Simulation summary

With LAK, we obtain for platinum disulfide (Pnnm) a density of states within about 0.2 eV of the Fermi energy of 0.281 states/eV per atom. Calculations on TiRuTe (F-43m) ((111) in-plane biaxial strain of +1.5%) with rSCAN yield a CBM effective mass of 0.66 m_e. With MEAM (force field), we obtain for TiN (P63/mmc) (-2% uniaxial strain along [11-20]) an atomic volume of 10 Å3/atom. In the lab, unstrained TiN (Fm-3m) shows a volume of 9.49 Å³/atom (diffraction). With DFT-PBE, we obtain for BaSrV2O6 (P-6m2) a density of states within about 0.2 eV of the Fermi energy of 0.481 states/eV per atom, a spin polarisation of the electronic states near the Fermi level of 80.71 % and a maximum local spin moment of 0.233 Bohr magnetons. With PBEsol0, we obtain for tungsten disulfide (P63/mmc) (+3.6% biaxial strain in (0001), no Poisson relaxation) a calculated energy gap of 1.7 eV. In experiments on unstrained WS2 (2H, P63/mmc), the band gap is 1.35 eV (single crystal, 300 K, indirect, optical absorption). Calculations on willemite-II silicon nitride (I-43d) (at 20 GPa) with DFT-PBE yield a calculated lowest direct bandgap of 4.430 eV. Measurements on Si3N4 (c (cubic), Fd-3m) at ambient pressure find a band gap of 4.8 eV. With PW91, we obtain for a 2D sheet of vanadium disulfide (isotropic in-plane strain of -1.2%) a strain-induced change in total energy of 3.222 meV per atom and a mean normal membrane stress (tension positive) of -1.389 N/m. With MACE-MPA-0 (machine-learned potential), we obtain for alpha-tungsten monoboride (I41/amd) ((001) in-plane biaxial strain of -0.8%) a strain-induced change in total energy of 2.797 meV per atom and an avg. in-plane stress (+ = tension) of -5.364 GPa. With HSE06@PBE, we obtain for chalcopyrite magnesium silicon arsenide (I-42d) a calculated energy gap of 1.7 eV. In experiments on MgSiAs2 (I-42d), the band gap is 1.83 eV. With DFT-PBE, we obtain for Rb2SCl3I3 (R3m) (remark: doubtful: it includes the strain energy of another functional's geometry) a heat of formation of -1.1 eV atom⁻¹. With DFT-PBE, we obtain for hafnium diselenide (P42/nmc) (at 2 GPa) (remark: doubtful: the gap is so narrow that the bands may be crossed or inverted) a calculated energy gap of 0.1 eV. When HfSe2 (P-3m1) at ambient pressure is measured, the band gap is 1.1 eV. With DFT (LDA), we obtain for LaYTe6 (Amm2) a heat of formation of -1.0 eV atom⁻¹.